DFT results

Within HSE06@PBE, a (0001)-oriented surface of Si₃As₃N [P6₃/m] (9.6 Å film) is found to have a calculated smallest direct gap of 1.922 eV.
Within revPBE, Au₃CdPb [P3m1] is found to have a volume of 23.9 Å3/atom.
Cd(Ga) (site 1 of 2) in defect chalcopyrite mercury gallium telluride (1 in 10) was studied in PBE+D4 (remark: doubtful: it includes the strain energy of another functional's geometry), where its substitution energy E_sub equals 0.63 eV.
Ge substituting for Si in NiSi2 [Fm-3m] (1 in 16) was studied in r2SCAN meta-GGA, where its length of lattice vector a equals 5.406 Å, its average distance from the dopant site to its 4 nearest neighbors equals 2.382 Å and its change in cell volume per atom equals 1.005 %.
Within PET-OMat-S (machine-learned potential), Mn₂Al₅ [P4/mbm] is found to have a volume of 14.6 Å3/atom.
A (001)-oriented surface of WMo [P2₁/m] (20.5 Å film) was studied in DFT (PBEsol), where its surface energy equals 3.75 J m⁻².
Within r2SCAN meta-GGA, neutral V(Zr) in C49 zirconium disilicide (30-atom cell, Si-rich) is found to have an energy of formation of 2.03 eV.
Within PBE+D3(BJ), an isolated sheet of SbGaSe₂Te [R3m] (2 layers) is found to have a cleavage energy Ecl of 0.49 J m⁻².
P(C) in diberyllium carbide [Fm3̄m] (1 in 8) was studied in r2SCAN meta-GGA, where its length of lattice vector a equals 4.447 Å, its average distance from the dopant site to its 8 nearest neighbors equals 2.087 Å and its change in cell volume per atom equals 8.512 %.
Within DFT (PBE), neutral V(Mg) (site 2 of 3) in Mg₃CdZn₂O₆ [P3m1] (36-atom cell) is found to have a calculated largest eigenvalue gap in the neighborhood of the Fermi level of 0.993 eV and a calculated HOMO-LUMO gap of 0.000 eV.
An isolated sheet of FePTe₃ [C2/m] (2 layers) was studied in rVV10 (remark: doubtful), where its electronic DOS in a window of about ±0.2 eV centered on the Fermi energy equals 0.571 states/eV per atom.
Within DFT (PBE), P(B) in AlB2-type vanadium diboride [P6/mmm] (1 in 16) is found to have an electronic DOS in a window of about ±0.4 eV centered on the Fermi energy of 0.450 states/eV per atom.
Pd₂AuAgCu₂Sn₂ [Pm] was studied in DFT (PBE), where its electronic DOS in a window of about ±0.4 eV centered on the Fermi energy equals 0.369 states/eV per atom and its energy of mixing ΔE_mix (reference states: Pd₃AgCu₂Sn₂ and Au₃AgCu₂Sn₂, both in space group Pm) equals 4.903 meV atom⁻¹.
Within DFT (PBE), calcium manganese oxide [Pnma] (remark: not the ground state) is found to have a largest on-site spin moment of 2.441 Bohr magnetons. In experiments on it, the ordered moment is 2.6 μB (perovskite, for Mn, neutron diffraction).
Within r2SCAN meta-GGA, InGaAl₂Sb₄ [Cm] is found to have a length of lattice vector a of 14.66 Å, a lattice parameter b of 4.428 Å, a c lattice constant of 7.676 Å and an interaxial angle β in the conventional cell of 99.98 deg.
A (110)-oriented surface of NbCo₂Al [P4/mmm] (7.8 Å film) was studied in r2SCAN meta-GGA, where its surface energy equals 2.59 J m⁻².
Within DFT (PBEsol), Pb₄Te₃S [Pm3̄m] is found to have a ρ of 8.152 g/cm³, an avg. NN distance rNN of 3.164 Å, a length of lattice vector a of 6.328 Å, an average distance d_avg from Te to the 6 nearest atoms of 3.164 Å and an average distance d_avg from S to the 6 nearest atoms of 3.164 Å.
The (110) surface of Hf3TiC4 [P4/mmm] (9.1 Å film) was studied in DFT (PBEsol), where its surface energy equals 1.90 J m⁻².
Within DFT (PBE), the (100) surface of GeAs [I4mm] (5.6 Å film) is found to have a calculated E_gap of 0.00 eV. In the lab, bulk GeAs (monoclinic layered, C2/m) shows a band gap of 0.8 eV (single crystal, 77 K, scanning tunnelling spectroscopy).
The (0001) surface of Au2InGa2 [P63/mmc] (6.4 Å film) was studied in r2SCAN meta-GGA, where its electronic DOS in a window of about ±0.2 eV centered on the Fermi energy equals 0.333 states/eV per atom.
zinc-blende gallium mononitride [F4̄3m] was studied in r2SCAN meta-GGA, where its calculated E_gap equals 2.17 eV. As measured, it has a band gap of 3.28 eV.
Within DFT (PBEsol), the (010) surface of Si2P2S [Cmc21] (6.3 Å film) is found to have an avg. NN distance rNN of 2.208 Å, a slab thickness between the outermost nuclei of 4.093 Å and a min. internuclear distance of 2.158 Å.
HfZrMo₂W₂ [Imm2] was studied in RPBE, where its calculated E_gap equals 0.00 eV.
The (001) surface of SnOS [P213] (11.5 Å film) was studied in DFT (PBEsol), where its calculated smallest direct gap equals 1.043 eV.
Within PET-OMat-S (machine-learned potential), an isolated sheet of Ta₂NbSnTe₄Se₄ is found to have a formation energy from the elements of -0.43 eV per atom.
Within DFT (PBE), the (11-20) surface of Al2NP [R3m] (6.9 Å film) is found to have an electron affinity of 3.88 eV.
A sheet of MgSn3O4 [I4mm] (2 layers) was studied in HSE06@PBE (remark: doubtful), where its electron affinity equals 2.44 eV.
A (112̄0)-oriented surface of wurtzite aluminium arsenide [P6₃mc] (4.0 Å film) was studied in HSE06 hybrid DFT, where its calculated E_gap equals 2.74 eV. Experiment gives bulk AlAs (cubic, F-43m) a band gap of 2.16 eV (indirect).
Within DFT (PBE), tetralithium silicate [P1̄] is found to have a length of lattice vector a of 5.052 Å, a lattice parameter b of 5.057 Å and a c lattice constant of 7.568 Å.
A (010)-oriented surface of titanium monosilicide [Cmmm] (12.3 Å film) was studied in DFT (PBEsol), where its work function Φ equals 3.67 eV.
Cs(K) in K₂Na₃Br₅ [I4/mmm] (1 in 10) was studied in r2SCAN meta-GGA, where its substitution energy E_sub equals 0.41 eV.
The (100) surface of SnHfO4 [Cmmm] (6.8 Å film) was studied in r2SCAN meta-GGA, where its surface energy equals 1.04 J m⁻².